Calculations on PrRhSi (P4/nmm) with PET-OMat-S (machine-learned potential) yield a G_Hill of 41.46 GPa, a Young's modulus (Voigt–Reuss–Hill average) of 99.44 GPa, an elastic stiffness c11 of 172.7 GPa, an elastic stiffness c12 of 66.29 GPa, an elastic stiffness c13 of 39.53 GPa and an elastic stiffness c33 of 35.75 GPa. Calculations on TiMn4Mo (F-43m) with r2SCAN yield a G_Hill of 79.57 GPa, a Young's modulus (Voigt–Reuss–Hill average) of 217.1 GPa, an elastic stiffness c11 of 329.0 GPa, an elastic stiffness c12 of 235.9 GPa, an elastic stiffness c44 of 114.0 GPa and a ν_VRH of 0.364. Calculations on orthorhombic Ba1 Bi2 Pd1 (Cmcm) with PET-OMat-S (machine-learned potential) yield a G_Hill of 12.64 GPa, a Young's modulus (Voigt–Reuss–Hill average) of 34.59 GPa, a ν_VRH of 0.368, a polycrystalline longitudinal sound velocity of 2.656 km/s, a vt (polycrystal) of 1.212 km/s and a Debye temperature from elastic wave velocities of 128.2 K. With PBEsol, we obtain for monoclinic Be2 Cs1 I5 (C2) a G_Hill of 6.16 GPa, a Young's modulus (Voigt–Reuss–Hill average) of 15.31 GPa, a ν_VRH of 0.243, a polycrystalline longitudinal sound velocity of 2.018 km/s and a vt (polycrystal) of 1.175 km/s. With PET-OMat-S (machine-learned potential), we obtain for trigonal Co5 Pd2 Pt3 (P3m1) a G_Hill of 75.34 GPa, a Young's modulus (Voigt–Reuss–Hill average) of 200.2 GPa, an elastic stiffness c11 of 328.8 GPa, an elastic stiffness c12 of 147.6 GPa, an elastic stiffness c13 of 121.8 GPa and an elastic stiffness c33 of 314.4 GPa. With MACE-MPA-0 (machine-learned potential), we obtain for trigonal Fe1 Pt3 Rh2 (P3m1) a G_Hill of 87.01 GPa, a Young's modulus (Voigt–Reuss–Hill average) of 232.3 GPa, an elastic stiffness c11 of 383.5 GPa, an elastic stiffness c12 of 175.7 GPa, an elastic stiffness c13 of 155.9 GPa and an elastic stiffness c33 of 368.4 GPa. With MACE-MPA-0 (machine-learned potential), we obtain for Ti5Ir6Al (Immm) a G_Hill of 95.21 GPa, a Young's modulus (Voigt–Reuss–Hill average) of 252.3 GPa, a ν_VRH of 0.325, a polycrystalline longitudinal sound velocity of 5.253 km/s, a vt (polycrystal) of 2.675 km/s and a Debye temperature from elastic wave velocities of 363.8 K. Calculations on orthorhombic ordered Ta₀.₅Nb₀.₅W₃ (Cmmm) with HSE06 yield a G_Hill of 134.5 GPa, a Young's modulus (Voigt–Reuss–Hill average) of 350.4 GPa, a ν_VRH of 0.303, a polycrystalline longitudinal sound velocity of 5.198 km/s, a vt (polycrystal) of 2.764 km/s and a Debye temperature from elastic wave velocities of 363.1 K. With PET-OMat-S (machine-learned potential), we obtain for tetragonal Co1 Cr1 P1 Pt4 (P4/mmm) a G_Hill of 76.35 GPa, a Young's modulus (Voigt–Reuss–Hill average) of 201.5 GPa, an elastic stiffness c11 of 288.2 GPa, an elastic stiffness c12 of 186.0 GPa, an elastic stiffness c13 of 117.9 GPa and an elastic stiffness c33 of 268.4 GPa. Calculations on cubic perovskite BaMoO₃ with SevenNet-l3i5 (machine-learned potential) yield a G_Hill of 30.60 GPa, a Young's modulus (Voigt–Reuss–Hill average) of 85.85 GPa, an elastic stiffness c11 of 170.2 GPa, an elastic stiffness c12 of 135.3 GPa, an elastic stiffness c44 of 44.52 GPa and a ν_VRH of 0.403. Experimentally, BaMoO3 (Pm-3m) has a shear modulus of 94 GPa (cubic perovskite). Calculations on Cu with GFN1-xTB (tight binding) yield a G_Hill of 18.21 GPa, a Young's modulus (Voigt–Reuss–Hill average) of 50.41 GPa, an elastic stiffness c11 of 87.97 GPa, an elastic stiffness c12 of 64.58 GPa, an elastic stiffness c44 of 24.51 GPa and a ν_VRH of 0.384. As measured, it has a shear modulus of 45 GPa (291 K), a Young's modulus of 117 GPa (fcc), a C11 of 168 GPa (fcc, single crystal, 298 K), a C12 of 121.4 GPa (single crystal, 300 K), a C44 of 75.4 GPa (single crystal, 298 K, adiabatic) and a Poisson's ratio of 0.35 (298 K). With r2SCAN, we obtain for hexagonal GeO₂ a G_Hill of 26.09 GPa, a Young's modulus (Voigt–Reuss–Hill average) of 65.32 GPa, an elastic stiffness c11 of 64.09 GPa, an elastic stiffness c12 of 25.86 GPa and an elastic stiffness c13 of 28.75 GPa. Experiment gives it a C11 of 68.1 GPa (single crystal, Brillouin scattering), a C12 of 25.1 GPa (single crystal, Brillouin scattering) and a C13 of 32 GPa (single crystal, Brillouin scattering). Experiment gives GeO2 (amorphous, glass) a Young's modulus of 43.3 GPa. Experiment gives GeO2 (amorphous, vitreous) a shear modulus of 18.1 GPa (298 K). With PET-OMAD-S (machine-learned potential), we obtain for InGaAl5Sb7 (R3m) a G_Hill of 26.92 GPa, a Young's modulus (Voigt–Reuss–Hill average) of 68.18 GPa, an elastic stiffness c11 of 90.08 GPa, an elastic stiffness c12 of 30.90 GPa, an elastic stiffness c13 of 25.06 GPa and an elastic stiffness c33 of 95.84 GPa. Calculations on Cd5S2Te3 (R-3m) with PET-OMAD-S (machine-learned potential) yield a G_Hill of 23.92 GPa, a Young's modulus (Voigt–Reuss–Hill average) of 63.56 GPa, an elastic stiffness c11 of 88.46 GPa, an elastic stiffness c12 of 44.93 GPa, an elastic stiffness c13 of 49.86 GPa and an elastic stiffness c33 of 91.23 GPa. Calculations on trigonal ordered Mg₀.₃₇₅Hg₀.₆₂₅S₀.₈₇₅Se₀.₁₂₅ (P3m1) with PET-OMat-S (machine-learned potential) yield a G_Hill of 17.00 GPa, a Young's modulus (Voigt–Reuss–Hill average) of 45.79 GPa, an elastic stiffness c11 of 73.90 GPa, an elastic stiffness c12 of 42.15 GPa, an elastic stiffness c13 of 34.17 GPa and an elastic stiffness c33 of 80.73 GPa. Calculations on trigonal Pb1 Se6 Sr5 (P3̄1m) (cell parameters taken from Sr₅PbTe₆) with r2SCAN yield a G_Hill of 15.48 GPa, a Young's modulus (Voigt–Reuss–Hill average) of 35.66 GPa, an elastic stiffness c11 of 41.34 GPa, an elastic stiffness c12 of 8.75 GPa and an elastic stiffness c13 of -1.68 GPa. Calculations on orthorhombic Cr1 O4 Sc1 (Cmcm) with MACE-MPA-0 (machine-learned potential) yield a G_Hill of 38.35 GPa, a Young's modulus (Voigt–Reuss–Hill average) of 100.1 GPa, a relative total energy (I41/amd phase taken as zero) of -3.54 meV per atom, a ν_VRH of 0.305, a polycrystalline longitudinal sound velocity of 6.386 km/s and a vt (polycrystal) of 3.384 km/s. With MACE-MPA-0 (machine-learned potential), we obtain for tetragonal Cu1 Ge2 Rh1 Sr1 (I4̄m2) a G_Hill of 32.91 GPa, a Young's modulus (Voigt–Reuss–Hill average) of 84.97 GPa, an elastic stiffness c11 of 122.6 GPa, an elastic stiffness c12 of 32.22 GPa, an elastic stiffness c13 of 54.31 GPa and an elastic stiffness c33 of 85.08 GPa. With EAM (force field), we obtain for hexagonal Al1 Cu1 Mg2 (P6₃/mmc) a G_Hill of 12.46 GPa, a Young's modulus (Voigt–Reuss–Hill average) of 34.98 GPa, an elastic stiffness c11 of 78.72 GPa, an elastic stiffness c12 of 67.84 GPa, an elastic stiffness c13 of 44.56 GPa and an elastic stiffness c33 of 77.11 GPa. Calculations on orthorhombic Cu2 Pb1 S4 Zn1 (Ama2) with PET-MAD-S 1.6 (machine-learned potential) yield a G_Hill of 20.35 GPa, a Young's modulus (Voigt–Reuss–Hill average) of 54.06 GPa, a ν_VRH of 0.328, a polycrystalline longitudinal sound velocity of 3.857 km/s, a vt (polycrystal) of 1.950 km/s and a Debye temperature from elastic wave velocities of 237.9 K. Calculations on tetragonal B1 Co1 Fe2 Mg1 (P4/mmm) with PET-OMat-S (machine-learned potential) (remark: doubtful: the cell is unstable against strain in DFT) yield a G_Hill of 72.42 GPa, a Young's modulus (Voigt–Reuss–Hill average) of 184.1 GPa, an elastic stiffness c11 of 300.5 GPa, an elastic stiffness c12 of 39.71 GPa, an elastic stiffness c13 of 55.04 GPa and an elastic stiffness c33 of 304.1 GPa. With PET-OMat-S (machine-learned potential), we obtain for hexagonal C2 Si1 Ti1 (P6₃mc) a G_Hill of 75.07 GPa, a Young's modulus (Voigt–Reuss–Hill average) of 196.8 GPa, an elastic stiffness c11 of 317.4 GPa, an elastic stiffness c12 of 109.2 GPa, an elastic stiffness c13 of 90.05 GPa and an elastic stiffness c33 of 343.9 GPa. With PET-OMat-S (machine-learned potential), we obtain for monoclinic Cu1 Pd1 Sc3 (P2/m) a G_Hill of 27.04 GPa, a Young's modulus (Voigt–Reuss–Hill average) of 72.52 GPa, a ν_VRH of 0.341, a polycrystalline longitudinal sound velocity of 4.759 km/s, a vt (polycrystal) of 2.337 km/s and a Debye temperature from elastic wave velocities of 285.7 K. With PET-OMat-S (machine-learned potential), we obtain for trigonal C3 Mo2 Ta4 (P3m1) a G_Hill of 115.5 GPa, a Young's modulus (Voigt–Reuss–Hill average) of 299.5 GPa, an elastic stiffness c11 of 431.7 GPa, an elastic stiffness c12 of 133.1 GPa, an elastic stiffness c13 of 161.6 GPa and an elastic stiffness c33 of 436.1 GPa.